First-principles data

We ran DFT (r2SCAN) on Cr4 Nb5 [I4/mmm] and found that its D(E) averaged from about 0.2 eV below to about 0.2 eV above E$_F$ is 0.779 states/eV per atom. When Ir1 Mn1 Mo1 Ta1 [P4$_2$/mmc] is calculated with rVV10, the theoretical band gap E$_g$ is 0.00 eV. We ran rVV10 on Hf2 Nb1 S8 Sn1 [P2/m] (-1% uniaxial deformation along [001]) and found that its D(E) averaged from about 0.4 eV below to about 0.4 eV above E$_F$ is 0.280 states/eV per atom, its E$_{strained}$ − E$_{unstrained}$ is 0.798 meV/atom and its longitudinal stress in uniaxial tension (+) or compression (−) is -1.067 GPa. We ran PET-OMat-S (machine-learned potential) on Bi1 Ge2 La1 O6 [R$\bar{3}$m] and found that its atomic volume is 18.9 Å^3/atom. When Ge3 H3 S6 Sc1 [R3m] is calculated with MACE-MPA-0 (machine-learned potential) (remark: without LO-TO splitting), the top zone-centre optical mode is 2474 cm^-1. We ran SevenNet-l3i5 (machine-learned potential) on Cu1 Er2 O4 [I4/mmm] and found that its enthalpy of formation is -2.71 eV/atom. When Co4 Nb3 P4 Ta1 [Pm] (+2.25% [100]/[001] shear strain) is calculated with MACE-MPA-0 (machine-learned potential), the E$_{strained}$ − E$_{unstrained}$ is 2.678 meV/atom and the shear stress is 2.962 GPa. We ran WC on SrMg2InGe [I4mm] (remark: doubtful: it includes the strain energy of another functional's geometry) and found that its enthalpy of formation is -0.45 eV/atom. When tetragonal zircon BiVO$_4$ [I4$_1$/amd] (+2.25% uniaxial deformation along [001]) is calculated with hybrid DFT (HSE06), the atomic volume is 14.4 Å^3/atom. As measured, unstrained BiVO4 (I41/amd) has a volume of 14.63 Å³/atom (diffraction). We ran hybrid DFT (HSE06) on C2 Ta1 W1 [Imm2] and found that its atomic volume is 10.8 Å^3/atom. When Ge1 Ni9 Sb2 [P4/mmm] (-3% uniaxial deformation along [001]) is calculated with hybrid DFT (HSE06), the atomic volume is 11.9 Å^3/atom. We ran SevenNet-l3i5 (machine-learned potential) on Au4 Hf1 Sc1 Si2 [Amm2] (under biaxial strain of -2.4% in the (001) plane) and found that its atomic volume is 17.6 Å^3/atom. We ran WC on B1 Co6 Ta2 [Fm$\bar{3}$m] (ferromagnetic) (remark: doubtful: differences from other cells or methods may come from unequal k-meshes, smearings or other settings) and found that its spin polarization near the Fermi level is -12.13 % and its largest local magnetic moment (spin contribution) is 0.080 Bohr magnetons. We ran HSE06+D3 on Al1 Br1 I2 [P$\bar{1}$] (8 GPa) and found that its volumetric mass density is 5.540 g/cm3, its mean nearest-neighbour distance is 2.418 angstrom, its shortest Br–neighbor distance in the first coordination shell is 2.340 angstrom, its maximum distance from Br to its first-shell neighbors is 2.340 angstrom and its relative volume variation is -37.04 %. We ran DFT (r2SCAN) on Co2 Fe1 Mn1 Ni4 [Pmm2] and found that its net spin moment is 1.58 μB per atom. We ran SevenNet-0 (machine-learned potential) on La1 O4 Zn3 [Pm$\bar{3}$n] and found that its shear modulus (VRH average) is 31.24 GPa, its Young's modulus (Voigt–Reuss–Hill average) is 86.77 GPa, its C$_{11}$ is 196.6 GPa, its C$_{12}$ is 96.85 GPa, its C$_{44}$ is 22.63 GPa and its Hill-averaged Poisson ratio is 0.389. When Ir1 Ru5 [Cmmm] (lattice fixed to that of Fe$_5$Ir) is calculated with DFT (r2SCAN), the D(E) averaged from about 0.2 eV below to about 0.2 eV above E$_F$ is 1.300 states/eV per atom. We ran DFT (LDA) on α-Li$_3$N and found that its theoretical band gap E$_g$ is 1.13 eV. In experiments on it, the band gap is 2.2 eV (300 K). We ran rVV10 on C7H8N4Te [P21] (remark: doubtful: the cell isn't fully relaxed) and found that its atomic volume is 10.9 Å^3/atom. When N [C2/c] is calculated with HSE06+D3, the unit-cell parameter a is 6.299 angstrom, the lattice parameter b is 4.083 angstrom, the c-axis length is 6.932 angstrom, the volumetric mass density is 1.101 g/cm3, the mean nearest-neighbour distance is 1.102 angstrom and the conventional unit cell angle β is 108.6 °. When N2 (solid) is measured, the density is 1.026 g/cm³ (solid nitrogen, cryogenic). We ran rVV10 on C4 Cl3 Co1 O4 Pb1 [R3] (lattice fixed to that of C$_4$Cl$_3$CoO$_4$Ge) and found that its theoretical band gap E$_g$ is 1.45 eV. We ran DFT (r2SCAN) on Ge2 Hg1 S4 Sn1 [Cmmm] and found that its enthalpy of formation is -0.16 eV/atom. When C40H60N2O6 [P-1] is calculated with rVV10 (remark: without LO-TO splitting), the top zone-centre optical mode is 3151 cm^-1. When Ge1 Mn2 Rh3 [P6$_3$/mmc] is calculated with DFT (r2SCAN) (remark: not the ground state), the C$_{13}$ is 116.3 GPa, the C$_{33}$ is 302.2 GPa, the C$_{44}$ is 42.54 GPa, the largest local magnetic moment (spin contribution) is 4.265 Bohr magnetons, the Hill-averaged Poisson ratio is 0.338 and the aggregate compressional wave velocity V$_P$ is 5.280 km/s. We ran r2SCAN+SOC on Fe2AlSi [P4/mmm] and found that its theoretical band gap E$_g$ is 0.00 eV. When HfTi5Sn4 [P4/m] is calculated with WC, the D(E) averaged from about 0.2 eV below to about 0.2 eV above E$_F$ is 0.926 states/eV per atom. When SrAsH [R3m] (+1.5% biaxial strain in the (0001) plane, other dimensions held) is calculated with r2SCAN+rVV10, the theoretical band gap E$_g$ is 1.00 eV. When Cs2NpBr6 [Fm-3m] is calculated with LDA+U, the net spin moment is 0.33 μB per atom. When Sc5SeTe4 [R-3m] is calculated with r2SCAN+D3(BJ)-ATM, the D(E) averaged from about 0.2 eV below to about 0.2 eV above E$_F$ is 0.706 states/eV per atom. We ran DFT (r2SCAN) on orthorhombic perovskite SrRuO$_3$ and found that its D(E) averaged from about 0.4 eV below to about 0.4 eV above E$_F$ is 0.822 states/eV per atom. We ran PET-OMat-S (machine-learned potential) on C2 Ta1 W2 [P6$_3$/mmc] and found that its C$_{11}$ is 441.1 GPa, its C$_{12}$ is 152.7 GPa, its C$_{13}$ is 234.9 GPa, its C$_{33}$ is 492.4 GPa and its C$_{44}$ is -481.1 GPa. We ran DFT (LDA) on Ag3 Sn1 [P6$_3$/mmc] and found that its theoretical band gap E$_g$ is 0.00 eV. Experiment gives Ag3 Sn1 (Pmmn) a band gap of 0 eV (a metal, no gap).